compound & space group & theory & atomic volume [Å³/atom] & lab value \\
\hline
HgCd4Te5 & I-4 & r2SCAN+rVV10 & 34.6 & - \\
YbAgS2 & I4_1/amd & DFT (r2SCAN) & 21.0 & volume = 21.16 Å³/atom (diffraction) \\
RuSi4P4 & P1 & DFT (r2SCAN) & 16.8 & - \\
NaInTe2 & I-42d & r2SCAN+rVV10 & 37.2 & NaInTe2 (I4/mcm): volume = 31.53 Å³/atom (diffraction) \\